Computed values

Q: What does HSE06 give for TaAu intermetallic in Pm-3m, #221 (superlattice period 1 + 1) (remark: doubtful: it includes the strain energy of another functional's geometry)?
A: The formation energy is 0.22 eV per atom.

Task: estimate the HSE06 result for Ta2Cu3IrAl2 in P4mm (remark: doubtful: it includes the strain energy of another functional's geometry).
Answer: formation energy -0.32 eV per atom

Task: estimate the r2SCAN result for Sc2OSeF2 in R-3m, #166.
Answer: formation energy -3.40 eV per atom

Q: What does PET-OMAD-S (machine-learned potential) give for InAlSb2 (indium aluminum antimonide) in Cmmm, #65?
A: The formation energy is 0.09 eV per atom.

Task: estimate the SevenNet-l3i5 (machine-learned potential) result for LaAgO3 (lanthanum silver oxide) in R-3c, #167.
Answer: formation energy -1.67 eV per atom

Task: estimate the PBEsol result for PbCdSn2Se4 in C2/m.
Answer: formation energy -0.47 eV per atom

Q: What does PBEsol give for AlTiTa intermetallic in P4/nmm, #129?
A: The formation energy is -0.12 eV per atom.

Q: What does r2SCAN+rVV10 give for NiAuSn2 intermetallic in P-3m1, #164?
A: The formation energy is -0.22 eV per atom.

Task: estimate the r2SCAN result for FeNi2Ge (iron nickel germanide) in Fm-3m, #225.
Answer: formation energy -0.14 eV per atom
As measured, FeNi2Ge (alloy, Pm-3m) has a formation enthalpy of -103.2 kJ/mol (high-temperature direct reaction calorimetry).

Q: What does mBEEF give for V2MoRe in F-43m?
A: The formation energy is -0.28 eV per atom.

Q: What does PET-OMAD-S (machine-learned potential) give for NaSrTeI in R3m, #160?
A: The formation energy is -1.49 eV per atom.

Q: What does LDA give for NbIrGa intermetallic in P-62m, #189 (remark: doubtful: it includes the strain energy of another functional's geometry)?
A: The formation energy is -0.58 eV per atom.

Task: estimate the PBEsol result for Ti6AgAu intermetallic in Pm-3, #200.
Answer: formation energy -0.23 eV per atom

Task: estimate the PBEsol result for HfTaW2Si2 (hafnium tantalum tungsten silicide) in Fmm2, #42.
Answer: formation energy -0.42 eV per atom

Task: estimate the mBEEF result for MgCdSi2S6 in R3, #146.
Answer: formation energy -0.70 eV per atom

Task: estimate the N12 result for Na2BaSrAs2 in P-4m2.
Answer: formation energy -0.62 eV per atom